Calculated properties

## CdAlSbSe (R3m)
an optimally tuned hybrid with spin-orbit coupling results
calculated band gap: 1.31 eV

## Nb11RuSi24 (C222)
DFT (PBEsol) results
calculated band gap: 0.00 eV

## phenacite (Be2SiO4)
HSE06 hybrid DFT results
calculated band gap: 7.91 eV
lab value: band gap 8.5 eV (single crystal, 300 K, estimate from VUV reflection and luminescence excitation spectra)

## Cu3AuO4 (P2/m)
r2SCAN meta-GGA results
calculated band gap: 0.00 eV